Computed values

When NbVP$_{2}$ (Imm2) is calculated with PBE, the Fermi-surface average of v$_{F}$ is 2.467 10⁵ m/s, the polycrystalline shear modulus in the Voigt-Reuss-Hill approximation is 108.6 GPa, the VRH Young's modulus is 271.6 GPa, the ν (Hill average) is 0.250, the longitudinal wave velocity of the polycrystalline aggregate is 7.489 km/s and the transverse sound velocity v$_{t}$ of the polycrystalline aggregate is 4.322 km/s.
We ran HSE06+D3(BJ)-ATM on a cadmium-for-aluminum substitution in LaYAl$_{2}$O$_{6}$ (R32) (on 1 of 8 sublattice sites) and found that its computed largest gap near E$_{F}$ is 5.764 eV, its computed energy gap between occupied and unoccupied states is 0.000 eV, its total spin magnetic moment of the cell is 1 μ_B and its highest spin magnetic moment among all atomic sites is 0.124 μ_B.
When the (11$\bar{2}$0) face of SnGeSi (P3m1) (H-terminated 8.3 Å slab) is calculated with PBEsol, the distance between the slab's top and bottom atomic planes, not counting H is 6.412 angstrom and the shortest distance between non-H atoms is 2.388 angstrom.
When the (111) face of Au (gold) (slab thickness = 9.4 Å) is calculated with PW91, the computed bandgap energy is 0.00 eV. Experiment gives bulk Au (Fm-3m) a band gap of 0 eV (a metal, no gap).
When a nanosheet of TiPI (P3m1) (thickness of 4 layers) is calculated with PBE (remark: doubtful), the work function Φ is 3.69 eV.
When the (100) face of ordered PtGe$_{0.5}$Si$_{0.5}$ (Pmma) (slab thickness = 4.9 Å) is calculated with vdW-DF, the density of electronic states g(E) within roughly 0.2 eV on either side of the Fermi level is 0.156 states/eV per atom.
We ran PBE on the (010) face of ordered Cd$_{0.25}$Mg$_{0.75}$O (Cm) (slab thickness = 5.1 Å) and found that its E$_{vac}$ − E$_{VBM}$ is 5.43 eV.
We ran SevenNet-l3i5 (machine-learned potential) on KNaF2 (R-3m) and found that its mean atomic volume is 16.2 Å³/atom.
We ran PET-MAD-S 1.6 (machine-learned potential) on the (11-20) surface of ZnSnAs2 (P3m1) (4.2 Å film) and found that its surface formation energy is 0.50 J m-2.
When the (100) surface of CsF4Sc (I-4m2) (4.1 Å film) is calculated with PBEsol, the surface formation energy is 0.08 J m-2.
We ran PBEsol on the (001) surface of Na3AsS4 (P-421c) (7.2 Å film) and found that its electron affinity is 4.07 eV.
When an aluminum-for-tin substitution (site 3 of 4) in Sn$_{4}$SiGeN$_{8}$ (Pm) (12.5% Al doping) is calculated with PBEsol (remark: doubtful), the total spin magnetic moment of the cell is 0.174 μ_B and the highest spin magnetic moment among all atomic sites is 0.033 μ_B.
We ran PBE on a neutral phosphorus-on-aluminum antisite defect in B3 aluminum monophosphide (54-atom supercell, P-rich conditions) and found that its formation energy is 1.69 eV.
When Cs4Cd3PbBr12 (Im-3m) is calculated with r2SCAN, the mean atomic volume is 35.9 Å³/atom.
We ran LDA on neutral interstitial copper in SnPbGe$_{2}$Se$_{4}$ (Pm) (relative to the pure elements, supercell of 32 atoms) and found that its formation energy is 0.87 eV.
When the (110) face of L10 NiPt (P4/mmm) (slab thickness = 7.7 Å) is calculated with PBE, the magnetic moment per atom is 0.53 Bohr magnetons per atom.
We ran PBE on EuAg$_{2}$Au$_{3}$ (P6/mmm) (remark: doubtful: it includes the strain energy of another functional's geometry) and found that its mixing enthalpy with respect to P6/mmm EuAu$_{5}$ and P6/mmm EuAg$_{5}$ is -12.30 meV atom⁻¹.
We ran PBE on the (010) surface of Ba3Cd2Sb4 (C2/m) (4.9 Å film) and found that its surface formation energy is 0.49 J m-2.
When Ag$_{4}$AlGa$_{3}$O$_{8}$ (R$\bar{3}$m) is calculated with SevenNet-l3i5 (machine-learned potential), the compression modulus is 142 GPa.
When the (100) face of byströmite (magnesium antimonate) (slab thickness = 4.7 Å) is calculated with r2SCAN, the computed lowest direct bandgap is 2.394 eV. When bulk MgSb2O6 (P42/mnm) is measured, the optical gap is 4.3 eV (powder, optical).
We ran MACE-MPA-0 (machine-learned potential) on Al$_{2}$In$_{2}$GaP$_{3}$As$_{2}$ (Pm) and found that its formation energy is -0.37 eV atom⁻¹.
When CaZnO$_{2}$ (Cmmm) is calculated with MACE-MPA-0 (machine-learned potential), the highest Γ-point phonon frequency of the simulation cell is 524.6 cm⁻¹.
When MgZn$_{5}$O$_{6}$ (P31m) is calculated with PBEsol, the C13 is 108.4 GPa, the C33 is 208.2 GPa and the C44 is 37.25 GPa.
When the (100) face of Sc$_{3}$AlIn$_{2}$N$_{6}$ (C2/m) (slab thickness = 4.7 Å) is calculated with LDA, the nearest-neighbor distance averaged over all atoms is 2.069 angstrom, the film thickness (nucleus to nucleus) is 3.381 angstrom and the separation of the closest pair of atoms is 1.981 angstrom.